In4P3As (P3m1); PBE+D3; mean electron effective mass: 0.04 m_e
clinoenstatite-type MgGeO3; HSE06@PBE; theoretical band gap: 4.2 eV; vs expt.: MgGeO3 (Pbca): optical gap 5.68 eV (polycrystal, 295 K, diffuse reflectance)
SnGe3 (P6_3mc, hexagonal), (0001) plane strained biaxially by +1%; PBE; volume: 28 Å³/atom
ZnCdCa (Ima2, orthorhombic), (001) plane strained biaxially by -1.5%; PBE; longest distance from Cd to its first shell of neighbours: 3.507 Å; strain normal to the (001) plane: 1.085 %